Computed values

1. La5I in P-3m1, trigonal: DFT-r2SCAN V/N 38.0 A^3/atom
2. rock-salt LiH: DFT-r2SCAN V/N 8.0 A^3/atom [observed: volume = 8.16 Å³/atom (diffraction)]
3. rock-salt LuS in Fm-3m: DFT-r2SCAN V/N 19.3 A^3/atom [observed: volume = 18.82 Å³/atom (diffraction)]
4. Hf3Ru2Au4 in I4/mmm, tetragonal: DFT-r2SCAN V/N 17.5 A^3/atom
5. SnSi37 in R3, rhombohedral: DFT-r2SCAN V/N 20.5 A^3/atom
6. TlSi2P3 in P-4m2, tetragonal: r2SCAN+rVV10 V/N 20.8 A^3/atom
7. Ba3In(BO3)3 in R-3, rhombohedral: DFT-r2SCAN V/N 13.9 A^3/atom
8. MnCu2Be in P4/mmm, tetragonal: DFT-r2SCAN V/N 11.3 A^3/atom